Simulation summary

| compound | space group | system | theory | remark | result | measured |
|---|---|---|---|---|---|---|
| Zr2TiS3Se3 | R3 | - | MS-B86bl | - | electron effective mass m* 0.64 m₀ | - |
| orthorhombic Sr2CdP2 | Cmc2_1 | - | DFT-HSE06 | - | crystal density 4.290 g cm⁻³; mean distance to the closest neighbouring atom 2.800 Å; a-axis length 4.338 Å; b 16.54 Å; cell length c 7.545 Å; average distance from the P site to the atoms in its nearest-neighbour shell 2.975 Å | a = 4.326 Å (single crystal, 200 K, single-crystal X-ray diffraction, on the paper's own axes) |
| cubic MgScCu2 | Fm-3m | +2% biaxial strain in the (111) plane | SevenNet-l3i5 (machine-learned potential) | without LO-TO splitting | top zone-centre optical mode 253 cm^-1 | - |
| rhombohedral CsCO3 | R-3c | - | DFT (LDA) | - | lowest q = 0 optical phonon frequency ν_opt (minus sign if imaginary) -28.87 cm^-1 | - |
| tetragonal CdMgSe2 | P4/mmm | - | DFT-HSE06 | - | lowest q = 0 optical phonon frequency ν_opt (minus sign if imaginary) 53.79 cm^-1 | - |
| trigonal NbW2RuN4 | P3m1 | - | DFT-PBEsol | - | DOS within ~0.2 eV of EF 0.483 states/eV per atom; isotropic shear modulus μ (Hill approximation) 132.4 GPa; Young's modulus E in the Hill approximation 349.1 GPa; elastic stiffness c11 525.9 GPa; elastic stiffness c12 228.7 GPa; elastic stiffness c13 189.4 GPa | - |
| tetragonal ZnNiGaAl | P4mm | - | DFT-HSE06 | - | E_f -0.20 eV atom⁻¹ | - |
| K2NiF4-type Ba2ZrO4 | - | at 3 GPa | DFT-r2SCAN | - | a-axis length 4.163 Å; cell length c 13.36 Å; crystal density 6.166 g cm⁻³; mean distance to the closest neighbouring atom 2.237 Å; shortest Zr–neighbor distance in the first coordination shell 2.082 Å; maximum first-shell Zr–neighbour separation r_max 2.112 Å | Ba2ZrO4 (I4/mmm) at ambient pressure: a = 4.205, c = 13.587 Å (diffraction) |
| Sr2Mn2OSe2F2 | I4/mmm | at 12 GPa | DFT-r2SCAN | - | max. atomic spin moment ms 4.157 μB | - |
| Ga3AlAsSb3 | P3m1 | -3% uniaxial strain along [11-20] | PET-OMAD-S (machine-learned potential) | - | V/N 26.8 A^3/atom | - |
| orthorhombic SbNS2Cl6 | Immm | at 0.5 GPa | r2SCAN+D3(BJ) | - | V/N 24.7 A^3/atom | SbNS2Cl6 (Immm) at ambient pressure: volume = 26.22 Å³/atom (diffraction) |
| rhombohedral CdSnBr6 | R-3 | - | DFT-PBEsol | - | directionally averaged hole effective mass (harmonic mean) 0.643 m₀; isotropic shear modulus μ (Hill approximation) 11.93 GPa; Young's modulus E in the Hill approximation 30.44 GPa; elastic stiffness c11 33.54 GPa; elastic stiffness c12 11.35 GPa | - |
| cubic NiSnGe | F-43m | - | DFT-HSE06 | - | theoretical Eg 0.00 eV | - |
| orthorhombic WGa2 | Cmcm | on the lattice of WAl2 | DFT-HSE06 | - | lowest q = 0 optical phonon frequency ν_opt (minus sign if imaginary) 104.1 cm^-1 | - |
| monoclinic PdSnTe4 | C2/m | on the lattice of PdSnSe4 | HSE06+D3(BJ) | - | DOS within ~0.2 eV of EF 0.390 states/eV per atom | - |
| CaMgO2 | P4/nmm | - | DFT (LDA) | - | E_f -3.04 eV atom⁻¹ | - |
| orthorhombic PtNiCuAl3 | Amm2 | - | DFT-PBEsol | - | DOS within ~0.2 eV of EF 0.326 states/eV per atom; polarization-averaged intraband plasma energy 6.484 eV; directionally averaged resistivity–mean free path product 9.526 10⁻¹⁶ Ω m² | - |
| trigonal GeSn2 | P3m1 | - | GFN1-xTB (tight binding) | - | V/N 30.4 A^3/atom | - |
| trigonal Zr2SnPtS8 | P3m1 | - | r2SCAN+D3(BJ) | doubtful: two programs disagree under rVV10 | directionally averaged hole effective mass (harmonic mean) 1.976 m₀ | - |
| tetragonal Cu2CrS4 | I-42m | at 4 GPa | DFT-HSE06 | - | theoretical smallest direct gap 1.373 eV | - |
| orthorhombic Pb2SnSe3 | Immm | - | DFT-PBEsol | - | V/N 27.7 A^3/atom | - |
| tetragonal ditantalum silicide | I4/mcm | +2.4% uniaxial strain along [100], other dimensions held | MACE-MPA-0 (machine-learned potential) | - | lowest q = 0 optical phonon frequency ν_opt (minus sign if imaginary) 78.82 cm^-1 | - |
| rhombohedral In2B3As2Sb3 | R3m | - | DFT-r2SCAN | - | crystal density 5.881 g cm⁻³; mean distance to the closest neighbouring atom 2.347 Å; a-axis length 3.612 Å; cell length c 58.25 Å; average of the 4 shortest interatomic distances from the B site 2.214 Å | - |
| tetragonal AgCuSc2Se4 | I-42m | -0.75% uniaxial strain along [001] | mBJ | - | theoretical smallest direct gap 1.604 eV | - |
| SrPd2SiAs | I4mm | - | rev-vdW-DF2 | without LO-TO splitting | top zone-centre optical mode 302 cm^-1 | - |
| La2ZrScGe2 | Immm | - | BEEF-vdW | - | DOS within ~0.2 eV of EF 1.434 states/eV per atom | - |
| tetragonal LaYPd2 | P4/mmm | - | PBEsol+DMFT | - | max. long-lived d moment (PM state) 0.017 μB; largest instantaneous d-electron local moment 0.736 μB; quasiparticle mass enhancement 1.006 | - |
| YB2C2 | I4/mcm | - | PET-OMAD-S (machine-learned potential) | - | V/N 10.0 A^3/atom | - |
| In2Al3N5 | R-3m | +2% uniaxial strain along [11-20] | SCAN+rVV10 | - | theoretical Eg 2.63 eV | - |
| trigonal AuCuCoSn | P3m1 | - | DFT-HSE06 | - | bulk modulus B 100 GPa | - |
| rhombohedral Sb2S2Se | R-3m | at 4.5 GPa | DFT (LDA) | without LO-TO splitting | top zone-centre optical mode 295 cm^-1 | - |
| SbAlO2S | P4mm | - | DFT-HSE06 | without LO-TO splitting | top zone-centre optical mode 603 cm^-1 | - |